Simulation summary

HSE06+D3 gives tetragonal BrCu2I [P4/nmm, tetragonal] a formation energy of -0.30 eV/atom.
DFT-r2SCAN predicts that cubic AuSiSr [P213, cubic] has a density ρ of 7.10 g cm⁻³, a signed distance to the hull of all other phases (positive above) of 43 meV per atom, a cohesion energy of 3.98 eV/atom and a total density of states (TDOS) at EF of 0.21 per eV per atom.
DFT-r2SCAN gives tetragonal Dy5InPd2 [P4/mmm, tetragonal] (remark: 4f moments left out; the magnetic order is undecided) a site magnetic moment (max.) of 0.31 Bohr magnetons, a μ_0M_s of 0.12 T, an unsigned degree of spin polarisation at EF of 1 % and an energy by which FM order is favored over the best competing order of 4 meV per magnetic atom.
r²SCAN+rVV10 predicts that monoclinic MoTe2 has an area-normalized exfoliation energy of 21.0 meV/Å².
DFT-r2SCAN predicts that PdGe2Te4 [R-3m] has an atomic volume of 27.1 Å³ per atom.
DFT-PBE predicts that tetragonal LaNi2P2 [I4/mmm, tetragonal] has an atomic volume of 15.6 Å³ per atom. Experiment gives it a volume of 15.47 Å³/atom (diffraction).
DFT-HSE06 predicts that trigonal GeO6PbTe [P312, trigonal] has a calculated electronic band gap of 3.46 eV.
r²SCAN+rVV10 predicts that a (001)-oriented orthorhombic Ba3NP surface [Pnma, orthorhombic] has an IP of 1.63 eV.
r²SCAN+rVV10 gives monoclinic AlGeN4Ta [P21/m, monoclinic] (non-spin-polarized) an atomic volume of 11.4 Å³ per atom.
DD-RSH-CAM gives ZnBeO2 [Pna21] a calculated band gap energy Eg from DD-RSH-CAM of 6.55 eV.
DFT-r2SCAN predicts that cubic PtZn [Pm-3m, cubic] has a formation energy of -0.58 eV/atom.
r²SCAN+rVV10 gives monoclinic BiCuK6O2 [C2/m, monoclinic] a density ρ of 3.19 g cm⁻³, a signed distance to the hull of all other phases (positive above) of 18 meV per atom and a cohesion energy of 2.71 eV/atom.